Simulation summary

* ZnV2O6 (zinc metavanadate) (C2, monoclinic), +0.75% biaxial strain parallel to (001): PBEsol (remark: doubtful) lattice constant a 9.967 Å, density 3.609 g/cm³, longest distance from Zn to its first shell of neighbours 1.946 Å, strain normal to the (001) plane -0.267 %
* cubic antiperovskite Ba3NAs, uniaxially strained by +0.5% along [111]: r²SCAN (remark: without LO-TO splitting) highest zone-center phonon 118 cm⁻¹
* ZnSn5O6 (Cm): PBE+D3(BJ) volume 17 Å³ per atom
* CuSr2O2Br2 (I4/mmm, tetragonal): PBE+D3(BJ) volume 19 Å³ per atom; vs expt.: volume = 19.50 Å³/atom (diffraction)
* GaScY6N8 (C2/m, monoclinic), +3% axial strain along [010] at fixed cross-section: PBEsol energy relative to the unstrained cell 11.64 meV/atom, uniaxial stress, positive in tension 9.268 GPa
* GeBi2Sb2S7 (P3m1): rVV10 volume 25 Å³ per atom
* HfZrTi2O8 (Pmm2), +1.5% shear strain between [001] and [010]: r2SCAN+D3(BJ)-ATM hole mass (harmonic mean over directions) 1.911 m_e, energy relative to the unstrained cell 0.263 meV/atom, shear stress 0.437 GPa
* GaInO3 (Cm, monoclinic), uniaxially strained by +1.6% along [001]: r²SCAN electron effective mass 0.21 electron masses